## BiSeBr, sheet
DFT-HSE06 results
calculated widest band gap in the vicinity of the Fermi level: 2.230 eV
calculated energy gap between occupied and unoccupied states: 2.230 eV

## Ni2Cu (#15), (001) surface plane, 8.1 Å film
DFT-r2SCAN results
work function Φ: 4.90 eV

## PdAl2 (#225), Pt_{Al} center, 1 in 32
PET-OMat-S (machine-learned potential) results
substitution energy: 0.22 eV

## alpha-rhombohedral boron
SCAN results
calculated widest band gap in the vicinity of the Fermi level: 1.677 eV
calculated energy gap between occupied and unoccupied states: 1.677 eV
experiment: B (phase not stated): band gap 1.5 eV (0 K)

## ScHf3Ir12 (P4/mmm), neutral Ir vacancy (site 1 of 5), 32-atom cell
DFT-r2SCAN results
avg. 1NN radial relaxation around the defect (+ outward, − inward): -0.012 Å
maximum host-atom displacement: 0.034 Å

## ScV2 (#139)
DFT-PBEsol results
volume: 16.2 Å³/atom

## Cd2HgSSe2 (#156), As_{Se} center (next to 1 Cd and 3 Hg), 1 in 8
GAM results
remark: doubtful: the moment doesn't fit the electron count, so bands are partly filled on this k-mesh
calculated energy gap between occupied and unoccupied states: 0.000 eV

## CaAlSi (#109), (100) surface plane, 12.6 Å film
DFT-PBEsol results
surface energy: 1.01 J m-2

## Nb2GaN (P63/mmc), neutral Nb-on-Ga antisite, 32-atom cell
DFT-HSE06 results
density of states within about 0.4 eV of the Fermi energy: 0.393 states/eV per atom

## Mn2NiO8 (#147), nanosheet, 1 layer
HISS results
ionization potential: 9.42 eV

## Ti2Al5 (#139), V_{Ti} (q = 0) center, 35-atom cell, Ti-rich
PET-OMAD-S (machine-learned potential) results
defect formation enthalpy ΔHf: 2.05 eV

## MnFe2Ni3 (#123), (101) surface plane, 4.8 Å film
SCAN+rVV10 results
magnetic moment: 2.04 μB per atom

## Sn3PtS7Te (#160)
DFT-r2SCAN results
length of lattice vector a: 7.578 Å
c lattice constant: 17.67 Å
density ρ: 5.119 g/cm3
mean NN distance: 2.504 Å
average bond length from Sn to its 6 closest atoms: 2.640 Å

## NbPt2Pd6 (#12), (001) surface plane, 11.8 Å film
SCAN+rVV10 results
work function Φ: 5.10 eV

## In2Ga3Sb5 (#119), (100) surface plane, 6.7 Å film
DFT-r2SCAN results
EA: 4.49 eV

## MgTaRh2 (#139), V_{Ta} (q = 0) center, 32-atom cell, from the pure elements
PET-OMat-S (machine-learned potential) results
defect formation enthalpy ΔHf: 1.73 eV

## CdZn4Se2Te3 (R3m), (11-20) surface, 4.2 Å film
HISS results
calculated band gap Eg: 3.49 eV

## A15 Nb3Ga (#223)
DFT-PBEsol results
volume: 16.8 Å³/atom
experiment: volume 17.21 Å³/atom (diffraction)

## BaFeN3 (#12), (010) surface plane, 8.9 Å film
DFT-r2SCAN results
remark: doubtful: the cells may be in different spin or electronic states, so their differences needn't come from the stated change
surface energy: 0.46 J m-2

## Nb3W3Mo2 (#71)
DFT-HSE06 results
remark: doubtful: it includes the strain energy of another functional's geometry
ΔHf: -0.09 eV atom⁻¹

## Cs2NaErF6 (#139), K_{Cs} center, 1 in 6
DFT-HSE06 results
remark: not the ground state
largest on-site spin moment: 2.955 Bohr magnetons

## Y3MnAl3Si2 (#189)
DFT-HSE06 results
remark: not the ground state
magnetic moment: 0.35 μB per atom

## cubic perovskite strontium metasilicate, Ti_{Sr} center, 1 in 8
DFT-PBEsol results
length of lattice vector a: 3.647 Å
atomic volume change ΔΩ/Ω0: -0.362 %

## potassium trichloride (#2), Te_{Cl} center (4-fold site), 1 in 24
DFT (LDA) results
calculated widest band gap in the vicinity of the Fermi level: 0.905 eV
calculated energy gap between occupied and unoccupied states: 0.171 eV

## Cs3PdH5 (#127), V_{Pd} (q = 0) center, 36-atom cell
DFT-HSE06 results
calculated widest band gap in the vicinity of the Fermi level: 2.554 eV
calculated energy gap between occupied and unoccupied states: 0.175 eV
M_tot per cell: 0.001 Bohr magnetons
largest on-site spin moment: 0.000 Bohr magnetons

## SrGeN2 (#14)
DFT-PBEsol results
remark: doubtful
mh* (harmonic average over directions): 1.773 m_e

## Ba2RhCu2 (#166)
HSE12 results
density of states within about 0.4 eV of the Fermi energy: 0.515 states/eV per atom

## PtN2 (Pa-3), Zn substituting for N, 1 in 16
DFT-r2SCAN results
length of lattice vector a: 4.928 Å
⟨dNN⟩ at the dopant site: 1.782 Å
atomic volume change ΔΩ/Ω0: 6.353 %

## HfRh6Ga (#123), Rh_{Hf} (q = 0) center, 32-atom cell
r²SCAN+D3(BJ)-ATM results
density of states within about 0.4 eV of the Fermi energy: 0.874 states/eV per atom

## TiTaMo2 (#123), Nb_{Ta} center, 1 in 8
DFT-HSE06 results
density of states within about 0.4 eV of the Fermi energy: 1.028 states/eV per atom

## SnGeSi14 (#160), V_{Si} (q = 0) center (site 14 of 14), 48-atom cell, from the pure elements
r²SCAN+rVV10 results
defect formation enthalpy ΔHf: 1.65 eV

## In3GaSe4 (#187), Sb_{Se} center (site 1 of 4), 1 in 24
DFT (LDA) results
remark: doubtful
M_tot per cell: 0.005 Bohr magnetons
largest on-site spin moment: 0.000 Bohr magnetons